vdW-DF3-opt2 predicts that ZrTiSi₄ (space group P-1) (+4.5% shear strain between [100] and [010]) has a calculated band gap of 0.00 eV.
HSE06 hybrid DFT predicts that RhCu₇ (space group Fm-3m) (+2% biaxial strain in the (001) plane, other dimensions held) has a calculated band gap of 0.00 eV.
MS-PBEl predicts that Fe₃Pb (space group P6₃/mmc) (on the lattice of Fe3Sn) has a calculated band gap of 0.00 eV.
HSE06 hybrid DFT predicts that lanthanum yttrium oxide (space group P2/c) has a calculated band gap of 5.42 eV.
WC gives Zn₂Ga₂S₅ (space group P6₃/mmc) a calculated band gap of 0.80 eV.
HSE06 hybrid DFT predicts that wurtzite magnesium telluride (-3% uniaxial strain along [11-20]) has a calculated band gap of 3.21 eV. Measurements on unstrained MgTe (β, wurtzite, P63mc) find a band gap of 3.49 eV (direct).
HSE12s gives nickel (space group R-3m) a calculated band gap of 0.00 eV. When Ni (phase not stated) is measured, the band gap is 0 eV (a metal, no gap).
vdW-DF2 predicts that tellurium hexafluoride (space group Im-3m) (at 6 GPa) has a calculated band gap of 3.74 eV.
rev-vdW-DF2 predicts that Pb2SeTe (space group P4/nmm) has a calculated band gap of 0.41 eV. Experimentally, PbSe0.5Te0.5 (alloy, Fm-3m) has a band gap of 0.3 eV (300 K, optical gap).
r2SCAN meta-GGA gives Sn2Cr3Se8 (space group C2/m) a calculated band gap of 0.00 eV.
MGGAC predicts that NaYSSe (space group R3m) has a calculated band gap of 2.82 eV.
HSE06 hybrid DFT predicts that AgCuBi (space group I4/mmm) (+1.2% uniaxial strain along [100]) has a calculated band gap of 0.00 eV.
PBE0-1/3 predicts that FePb₂TaO₆ (space group I4/m) (remark: not the ground state) has a calculated band gap of 4.26 eV.
HSE06 hybrid DFT gives NbWMo4 (space group Cmmm) a calculated band gap of 0.00 eV.
HSE06 hybrid DFT predicts that scheelite strontium tungstate (-2.4% biaxial strain in the (110) plane) has a calculated band gap of 5.99 eV.
HSE12 gives Sn₂HfPbO₆ (space group R3) a calculated band gap of 1.97 eV.